First-principles data

Crystal & Space group & Case & Method & Theoretical smallest direct gap [eV] & measured \\
\hline
HfZrO4 & P-4m2 & +1.6% uniaxial strain along [110], other dimensions held & HSE06@PBE & 6.272 & - \\
cubic perovskite lead metastannate & - & - & GW (G0W0 from PBE) & 3.716 & PbSnO3 (Fd-3m): band gap = 2.8 eV (powder, UV-vis diffuse reflectance) \\
SiGe & Pm & +2% biaxial strain in the (001) plane & HSE06@PBE & 0.565 & - \\
cubic cesium lead bromide & - & +2% (111) biaxial strain & GW (G0W0 from PBE) & 2.789 & - \\
Ba2TiZrO6 & P4/mmm & - & r2SCAN & 2.394 & - \\
InGa₃S₄ & P3m1, no. 156 & +2% (0001) biaxial strain & r2SCAN+rVV10 & 1.350 & - \\
AlGaZnO₄ & R3m, no. 160 & - & optB88-vdW & 1.910 & - \\
fluoroperovskite cesium calcium fluoride & - & - & HSE06 & 9.334 & - \\
Pb₃SSe₂ & P-3m1, no. 164 & - & HSE06 & 0.897 & - \\
Ge₂InSbTe₅ & Cm, no. 8 & - & r2SCAN & 0.471 & - \\
LiAlH4 & I41/a & +2% uniaxial strain along [001] & GW (G0W0 from PBEsol) & 5.550 & - \\
cubic barium chloride & Fm-3m, no. 225 & uniaxial [001] strain of +1% & B3PW91 & 7.428 & - \\
LaYAl₂O₆ & P4/mmm, no. 123 & - & PW91 & 3.280 & - \\
Ge₂ZrTiO₆ & I4mm, no. 107 & - & HSE06 & 3.778 & - \\
BaCa3Al2Nb2O12 & I4mm & on the lattice of BaSr3Al2Nb2O12 & PBE & 1.080 & - \\
Cd3STe2 & Cm & at 1 GPa & GLLB-SC & 0.939 & - \\
Ga2B3As5 & R3m & - & r2SCAN & 0.638 & - \\
yttrium orthoaluminate & R-3c, no. 167 & - & r2SCAN & 5.719 & - \\
Sr2ZnMoO6 & Fm-3m & - & GLLB-SC & 4.044 & - \\
alpha-Ga₄GeO₈ & C2/m, no. 12 & sheared by +2.25% between the [010] and [001] axes & HSE06@PBE & 4.101 & - \\
Cd2TeSe & P-4m2 & -3.6% biaxial strain in the (110) plane & HSE06@PBE & 1.088 & - \\
Suzuki phase Na₆CdCl₈ & - & - & HSE06@PBE & 5.399 & - \\
MgZnO₂ & P3m1, no. 156 & at 8 GPa & HSE06@PBE & 3.789 & MgZnO2 (alloy, P63mc): band gap = 4.5 eV (film) \\
Cu₂Sc₂S₃Se & C2, no. 5 & at 1.5 GPa & PBEsol & 1.290 & - \\
Cs₂PbSnBr₆ & Fm-3m, no. 225 & - & HSE06@PBE & 1.497 & - \\
ScAlN₂ & C2/m, no. 12 & +0.8% (010) biaxial strain & B3LYP & 3.330 & - \\
Mg₂SSe & P-4m2, no. 115 & -1% (001) biaxial strain & r2SCAN+rVV10 & 3.431 & - \\
8H-SiC & P63mc & +1.5% biaxial strain in the (10-10) plane & PBE & 2.816 & unstrained SiC (3C, F-43m): smallest direct gap = 6.0 eV (298 K) \\
HgB₂ZrO₆ & R-3, no. 148 & - & HSE06@PBE & 4.620 & - \\
Ga3PAsSb & Imm2 & - & HSE06 & 1.072 & - \\
Mo₄SSe₇ & Pm, no. 6 & +3% biaxial (001) strain at constant perpendicular cell length & PBE+D3(BJ) & 1.076 & - \\
germanium diiodide & - & nanosheet, using the SnI₂ cell parameters & LDA & 2.324 & - \\